Simulation summary

compound; symmetry; system; theory; theoretical bandgap [eV]; expt.
antiperovskite Ca3SnO; Pm-3m; +2.25% biaxial strain in the (110) plane, other dimensions held; PBEsol+SOC; 0.00; -
trigonal Hf₃Se₄Te₂; P3m1; -; optB88-vdW; 0.00; -
rhombohedral ordered Ga₀.₂₅Al₀.₇₅As₀.₇₅Sb₀.₂₅; R3m; -; HSE06; 1.28; -
rhombohedral Ga₃B₂NAs₄; R3m; on the lattice of Ga3B2NP4; r²SCAN; 0.00; -
orthorhombic MgZrSc₂; Pmmm; -; r²SCAN; 0.00; -
orthorhombic PtAuMoTa; Pmmm; on the lattice of TaMoRhPt; MN12-SX; 0.00; -
monoclinic MgCaSrSe₃; C2/c; -; r2SCAN+SOC; 2.67; -
Na2AlGaS3Te; P1; -; DD-PBE0; 4.23; -
InAu2Sb; R-3m; +0.8% uniaxial strain along [1-100]; r2SCAN+SOC; 0.00; -
hexagonal Sn₂MgFe₃; P6/mmm; -; HSE12s; 0.00; -
rhombohedral Ti₃S₃Se₂Te; R3; at 1.5 GPa; HSE06+D3(BJ); 0.00; -
rhombohedral HfIn₂N₂; R3̄m; -; BEEF-vdW; 0.43; -
Ga4PAs3; Amm2; -; optB88-vdW; 0.60; Ga4PAs3 (alloy, F-43m): band gap = 1.72 eV (film, photoluminescence)
trigonal SnHf₂S₂Se₄; P3m1; +2% uniaxial strain along [11-20], other dimensions held; r2SCAN+D3(BJ); 0.66; -
cubic HfS; F4̄3m; -; HSE06; 0.00; -
Ta2Ga; I4/mmm; -; BLYP; 0.00; -
tetragonal Ga₂SiS; I4̄2d; +2% uniaxial strain along [100], other dimensions held; HSE06; 2.00; -
trigonal ordered Si₀.₅Ge₀.₃₇₅Sn₀.₁₂₅; P3m1; -; vdW-DF2; 0.00; -
MgHgTe2; P-4m2; -; HSE06; 1.39; -
rhombohedral Cu₃Mg₂Sb; R3̄m; -; HSE06; 0.00; -
tetragonal Ca₂OTe; P4/nmm; -; DD-RSH-CAM+SOC; 3.10; -
cubic Li₃Sb; -; -; GW (G₀W₀@PBE); 1.40; band gap = 1.25 eV (β)
orthorhombic SrO₂; Immm; +2% uniaxial strain along [100], other dimensions held; HSE06; 4.24; -
orthorhombic ordered Ge₀.₂₅Si₀.₇₅; Pmmn; -; HSE06; 1.13; -